PBEsol run on Hg6Si2O7 [C2/m, #12], ε_[010] = -1%, uniaxial finished: a = 11.80 angstrom, lattice parameter b = 7.542 angstrom, c-axis lattice parameter = 6.088 angstrom, density = 9.028 g/cm^3, average nearest-neighbour interatomic distance = 1.838 angstrom, d_min(Si–first shell) = 1.624 angstrom; vs experiment: Hg6Si2O7 (C2/m): a = 11.755, b = 7.678, c = 5.991 Å (single crystal, single-crystal X-ray diffraction, on the paper's own axes); unstrained Hg6Si2O7 (edgarbaileyite, C2/m): density 9.13 g/cm³ (X-ray density)
PBEsol run on TiW [P21/m, #11], +1% (001) biaxial strain finished: a = 2.773 angstrom, lattice parameter b = 4.507 angstrom, c-axis lattice parameter = 5.175 angstrom, density = 12.12 g/cm^3, average nearest-neighbour interatomic distance = 2.689 angstrom, d_min(W–first shell) = 2.689 angstrom
PBEsol run on Ba2SrP2O8 [R-3m, #166] finished: a = 5.513 angstrom, c-axis lattice parameter = 20.60 angstrom, density = 5.073 g/cm^3, average nearest-neighbour interatomic distance = 1.782 angstrom
PBE run on LaPd2Sb2 [P4/nmm, #129] finished: a = 4.693 angstrom, c-axis lattice parameter = 10.57 angstrom, density = 8.492 g/cm^3, average nearest-neighbour interatomic distance = 2.818 angstrom, d_min(Pd–first shell) = 2.614 angstrom, maximum distance from Pd to its first-shell neighbors = 2.706 angstrom; vs experiment: a = 4.568, c = 10.266 Å (polycrystal)
PBE run on Li2TaNbS6 [R3, #146], -1% (0001) biaxial strain finished: a = 6.256 angstrom, c-axis lattice parameter = 17.05 angstrom, density = 4.138 g/cm^3, average nearest-neighbour interatomic distance = 2.367 angstrom, d_min(Nb–first shell) = 2.328 angstrom, maximum distance from Nb to its first-shell neighbors = 2.624 angstrom
PBE run on Na2TaNbO6 [R3, #146] finished: a = 5.545 angstrom, c-axis lattice parameter = 13.83 angstrom, density = 5.627 g/cm^3, average nearest-neighbour interatomic distance = 2.026 angstrom
PBE run on cubic zirconium oxide [Fm-3m, #225], under 4 GPa finished: a = 5.088 angstrom, density = 6.214 g/cm^3, average nearest-neighbour interatomic distance = 2.203 angstrom, d_min(Zr–first shell) = 2.203 angstrom, maximum distance from Zr to its first-shell neighbors = 2.203 angstrom, relative volume change = -1.622 %; vs experiment: ZrO2 (cubic, Fm-3m) at ambient pressure: density 5.89 g/cm³ (single crystal); ZrO2 (fluorite, Fm-3m) at ambient pressure: a = 5.07 Å
PBEsol run on YbMn2Sb2 [P-3m1, #164], -2% (0001) biaxial strain finished: a = 4.260 angstrom, c-axis lattice parameter = 7.400 angstrom, density = 7.518 g/cm^3, average nearest-neighbour interatomic distance = 2.689 angstrom, d_min(Mn–first shell) = 2.586 angstrom, maximum distance from Mn to its first-shell neighbors = 2.907 angstrom; vs experiment: unstrained YbMn2Sb2 (P-3m1): a = 4.526, c = 7.445 Å (X-ray diffraction)